GW (G0W0@PBE) predicts that stishovite (silica) ([110] axis strained by +4.5%, remaining dimensions unchanged) has a computed band gap of 7.21 eV. Experimentally, unstrained SiO2 (P42/mnm) has an optical gap of 8.75 eV (single crystal, 290 K, optical absorption threshold).

r2SCAN predicts that K2PtC2 [P-3m1] has a computed band gap of 1.06 eV.

GW (G0W0@PBE) gives InGaS<sub>2</sub> [No. 187] (ε_[0001] = +3%, uniaxial) a computed band gap of 2.18 eV.

GLLB-SC gives Zn2SSe [P-4m2] a computed band gap of 2.64 eV.

PBE gives GeSi<sub>3</sub>O<sub>8</sub> [No. 12] (+1.5% (100) biaxial strain) a computed band gap of 3.26 eV.

PBEsol predicts that GeBi<sub>2</sub>Sb<sub>2</sub>Te<sub>7</sub> [No. 164] has a computed band gap of 0.23 eV.

HSE06 gives mercury(II) phosphide [No. 206] a computed band gap of 0.00 eV.

PBE+D3 predicts that InGa3Al2N6 [Cm] has a computed band gap of 1.62 eV.

HSE06@PBE gives a freestanding sheet of MoSSe a computed band gap of 2.00 eV.

HSEsol gives AsSbSTe<sub>2</sub> [No. 160] a computed band gap of 0.00 eV.

PBE0@PBE predicts that Sr<sub>3</sub>PbF<sub>8</sub> [No. 221] has a computed band gap of 7.45 eV.

HSE06@PBE predicts that GeSi<sub>2</sub>O<sub>6</sub> [No. 21] (-1.2% (001) biaxial strain) has a computed band gap of 6.55 eV.

GW (G0W0@PBE) gives InBN<sub>2</sub> [No. 156] (fixed GaBN<sub>2</sub> cell) a computed band gap of 2.59 eV.

PBE0@PBE predicts that Mg<sub>2</sub>SiGeO<sub>6</sub> [No. 146] (+1% (0001) biaxial strain) has a computed band gap of 7.38 eV.

HSE03 predicts that zinc-blende tin carbide has a computed band gap of 1.46 eV.

r²SCAN+rVV10 gives Ni<sub>4</sub>GeSi<sub>3</sub> [No. 146] (+1.5% (10-10) biaxial strain) a computed band gap of 0.00 eV.

HSE06+D3(BJ) gives CdHgSeTe [No. 160] a computed band gap of 0.29 eV.

PBEsol gives matlockite (PbFCl) [No. 129] (under 4 GPa) a computed band gap of 3.33 eV. In experiments on PbFCl (P4/nmm) at ambient pressure, the band gap is 5.2 eV (single crystal, reflection spectroscopy).

PBE gives In2B5AlN8 [P3m1] a computed band gap of 0.00 eV.

PBEsol predicts that Ga<sub>4</sub>As<sub>3</sub>Sb [No. 8] (fixed In<sub>4</sub>As<sub>3</sub>Sb cell) has a computed band gap of 0.00 eV. In the lab, GaAs0.75Sb0.25 (alloy, F-43m) shows a band gap of 1.08 eV (film, 300 K, photoemission).

PBEsol predicts that Ta2Nb3As5 [C2/m] (at 6 GPa) has a computed band gap of 0.00 eV.

r²SCAN0 predicts that titanium dioxide-B has a computed band gap of 5.58 eV. Measurements on it find a band gap of 3.0 eV (TiO2 (B), n-type).

HSE06 gives Hf2ZrTiO8 [I-4] (+1.2% biaxial strain in the (100) plane) a computed band gap of 5.11 eV.

HSE06@PBE predicts that Zn3In2GeO8 [Cm] has a computed band gap of 2.63 eV.

HSE06@PBE predicts that GaN<sub>5</sub>O<sub>14</sub> [No. 82] has a computed band gap of 3.93 eV.

HSE06+D3(BJ) gives MgCdZn2S4 [P3m1] (-1.5% biaxial strain in the (0001) plane) a computed band gap of 2.78 eV.

LAK gives TiAl [P-6m2] (+2% biaxial strain in the (0001) plane) a computed band gap of 0.00 eV. Experiment gives unstrained TiAl (P4/mmm) a band gap of 0 eV (metallic, no gap).

HSE06 gives In2BAlN4 [Pm] a computed band gap of 1.59 eV.

HSE03 gives SnGe7 [P3m1] a computed band gap of 0.00 eV. As measured, SnGe7 (alloy, Fd-3m) has a band gap of 0.44 eV (film, 295 K, micro-photoluminescence peak of the direct band-edge emission).

LDA gives RuCuGa<sub>4</sub> [No. 47] (+1.5% biaxial strain parallel to (001), zero out-of-plane strain) a computed band gap of 0.00 eV.

PBE+D3(BJ) predicts that Sn<sub>2</sub>S<sub>3</sub>Se [No. 156] (+3% (11-20) biaxial strain) has a computed band gap of 0.49 eV.

B3LYP gives Zn<sub>3</sub>S<sub>2</sub>Se [No. 156] a computed band gap of 2.71 eV.